{"formula": "TiHfTaGe6", "sg": "P2", "xc": "optPBE-vdW", "formation energy [eV/atom]": -0.30}
{"formula": "YCr2SiP", "sg": "I4mm", "xc": "hybrid DFT (HSE06)", "remark": "not the ground state; doubtful", "volume [Å³/atom]": 16.8}
{"formula": "Sr2HgO3", "sg": "R-3m", "xc": "DFT (PBEsol)", "elastic constant C13 [GPa]": 54.36, "elastic constant C33 [GPa]": 185.8, "elastic constant C44 [GPa]": 5.74, "Poisson's ratio (Hill average)": 0.390}
{"formula": "InGa5As6", "sg": "P31m, no. 157", "case": "under uniaxial strain of -3% in the [11-20] direction", "xc": "DD-RSH-CAM", "computed smallest direct gap [eV]": 1.012}
{"formula": "CaZrO3", "sg": "R-3c", "xc": "MACE-MPA-0 (machine-learned potential)", "lowest optical phonon at the zone centre (negative if imaginary) [cm⁻¹]": -133.4}
{"formula": "MgAs2", "sg": "I4122, no. 98", "xc": "DFT (PBEsol)", "mean electron effective mass [m_e]": 0.12}
{"formula": "MgWS4", "sg": "P2/c, no. 13", "case": "-4.5% biaxial strain parallel to (100), zero out-of-plane strain", "xc": "DFT (r2SCAN)", "remark": "without LO-TO splitting", "highest zone-center phonon frequency [cm-1]": 489}
{"formula": "MgHgS2", "sg": "P3m1, no. 156", "case": "under uniaxial strain of +0.75% in the [1-100] direction", "xc": "PET-OMAD-S (machine-learned potential)", "remark": "without LO-TO splitting", "highest zone-center phonon frequency [cm-1]": 346}
{"formula": "Bi2STeCl2", "sg": "P3m1, no. 156", "xc": "DFT-LDA", "mean electron effective mass [m_e]": 0.62}
{"formula": "Ga4PAs3", "sg": "R3m, no. 160", "xc": "hybrid DFT (HSE06)", "computed smallest direct gap [eV]": 1.588, "measured": "Ga4PAs3 (alloy, F-43m): band gap 1.72 eV (film, photoluminescence)"}
{"formula": "CsRbCd2As2", "sg": "P-3m1, no. 164", "xc": "PET-OMat-S+D3(BJ) (machine-learned potential)", "lowest optical phonon at the zone centre (negative if imaginary) [cm⁻¹]": 38.54}
{"formula": "TiVMoPt", "sg": "F-43m", "xc": "hybrid DFT (HSE06)", "remark": "doubtful: it includes the strain energy of another functional's geometry", "formation energy [eV/atom]": -0.49}